{"formula": "Si2N2O", "sg": "Cmc21", "case": "(110) surface, 18.8 Å film", "xc": "PBE0", "theoretical smallest valence-to-conduction band gap at the same k-point [eV]": 6.203}
{"formula": "ordered PtSe0.25S1.75", "sg": "P3m1, No. 156", "xc": "HSE06", "theoretical smallest valence-to-conduction band gap at the same k-point [eV]": 1.495}
{"formula": "cubic tripotassium antimonide", "xc": "HSE06@PBE", "theoretical smallest valence-to-conduction band gap at the same k-point [eV]": 1.457, "measured": "band gap 1.4 eV (cubic, p-type)"}
{"formula": "ordered Sn0.5Ge0.5Se2", "sg": "P2/m, No. 10", "case": "nanosheet, 1 layer", "xc": "vdW-DF-cx", "theoretical smallest valence-to-conduction band gap at the same k-point [eV]": 0.447}
{"formula": "PbHfS3", "sg": "Pnma, No. 62", "case": "(010) slab, 5.7 Å film", "xc": "HSE06", "theoretical smallest valence-to-conduction band gap at the same k-point [eV]": 2.655}
{"formula": "tantalum(V) oxide", "sg": "Cmmm, No. 65", "case": "(010) slab, 6.5 Å film", "xc": "HSE06@PBE", "theoretical smallest valence-to-conduction band gap at the same k-point [eV]": 4.814, "measured": "bulk Ta2O5 (Amm2): band gap 4.0 eV (powder, diffuse reflectance)"}
{"formula": "GeZrO4", "sg": "Cmmm, No. 65", "xc": "PBE", "theoretical smallest valence-to-conduction band gap at the same k-point [eV]": 1.395}
{"formula": "antimony(III) selenide", "sg": "Pnma, No. 62", "case": "nanosheet, 4 layers", "xc": "LDA", "theoretical smallest valence-to-conduction band gap at the same k-point [eV]": 0.805, "measured": "bulk Sb2Se3 (orthorhombic, Pnma): smallest direct gap 1.17 eV (298 K)"}
{"formula": "rutile stannic oxide", "sg": "P42/mnm, No. 136", "case": "(001) slab, 8.1 Å film", "xc": "HSE06", "theoretical smallest valence-to-conduction band gap at the same k-point [eV]": 1.931, "measured": "bulk SnO2 (tetragonal, P42/mnm): band gap 3.6 eV"}
{"formula": "ordered Hf0.5Ti0.5O2", "sg": "P21212, No. 18", "case": "(010) slab, 10.1 Å film", "xc": "LDA", "theoretical smallest valence-to-conduction band gap at the same k-point [eV]": 2.842}
{"formula": "β-Ge3N4", "sg": "P63/m", "xc": "HSE06", "theoretical smallest valence-to-conduction band gap at the same k-point [eV]": 3.238}
{"formula": "rhombohedral Bi2Se3", "sg": "R-3m", "case": "sheet, 1 layer", "xc": "PBEsol+D3(BJ)", "theoretical smallest valence-to-conduction band gap at the same k-point [eV]": 1.274, "measured": "Bi2Se3 (tetradymite-type layered, R-3m): optical gap 0.52 eV (few layers, film, 6 layers, optical absorption)"}
{"formula": "zinc-blende ZnS", "case": "(110) slab, 15.4 Å film", "xc": "PBE", "theoretical smallest valence-to-conduction band gap at the same k-point [eV]": 2.230, "measured": "bulk ZnS (cubic, F-43m): band gap 3.8 eV (single crystal)"}
{"formula": "alpha-cristobalite SiO2", "sg": "P41212", "case": "(001) surface, 5.3 Å film", "xc": "LDA", "theoretical smallest valence-to-conduction band gap at the same k-point [eV]": 3.287, "measured": "bulk SiO2 (P42/mnm): optical gap 8.75 eV (single crystal, 290 K, optical absorption threshold)"}
{"formula": "GaAlAsSb", "sg": "P3m1, No. 156", "case": "(11-20) slab, 6.3 Å film", "xc": "r²SCAN", "theoretical smallest valence-to-conduction band gap at the same k-point [eV]": 1.088}
{"formula": "Sn2SiGe3", "sg": "Imm2, No. 44", "case": "(100) slab, 6.3 Å film, hydrogen-capped", "xc": "PBEsol", "theoretical smallest valence-to-conduction band gap at the same k-point [eV]": 0.724}
{"formula": "WMo2S4Se2", "sg": "Cm", "case": "sheet, 2 layers", "xc": "HSE06@PBE", "theoretical smallest valence-to-conduction band gap at the same k-point [eV]": 2.123}
{"formula": "titanium(IV) sulfide", "sg": "I-42d, No. 122", "case": "(110) slab, 5.7 Å film", "xc": "HSE06", "remark": "doubtful: the cells may differ in a second way, such as a distortion that only some of them made, so their differences needn't come from the stated change", "theoretical smallest valence-to-conduction band gap at the same k-point [eV]": 2.000}
{"formula": "wurtzite magnesium telluride", "sg": "P63mc, No. 186", "case": "(11-20) slab, 6.8 Å film", "xc": "r²SCAN", "theoretical smallest valence-to-conduction band gap at the same k-point [eV]": 3.292, "measured": "bulk MgTe (β, wurtzite, P63mc): band gap 3.49 eV (direct)"}
{"formula": "β-InSe", "sg": "P63/mmc", "case": "sheet, 1 layer", "xc": "HSE06@PBE", "theoretical smallest valence-to-conduction band gap at the same k-point [eV]": 2.375, "measured": "bulk InSe (P63/mmc): band gap 1.27 eV (300 K, optical absorption)"}
{"formula": "wurtzite MgO", "sg": "P63mc", "xc": "PBEsol", "theoretical smallest valence-to-conduction band gap at the same k-point [eV]": 3.382, "measured": "MgO (rock-salt, Fm-3m): band gap 7.8 eV (approximate)"}
{"formula": "cubic zirconium oxide sulfide", "xc": "PBEsol", "theoretical smallest valence-to-conduction band gap at the same k-point [eV]": 3.040}
{"formula": "Ga2NP", "sg": "Pmn21", "case": "(100) surface, 7.0 Å film", "xc": "r²SCAN", "theoretical smallest valence-to-conduction band gap at the same k-point [eV]": 2.321}
{"formula": "ordered Sb2S1.5Te1.5", "sg": "Cm, No. 8", "case": "nanosheet, 1 layer", "xc": "PBE+D3(BJ)", "theoretical smallest valence-to-conduction band gap at the same k-point [eV]": 1.016}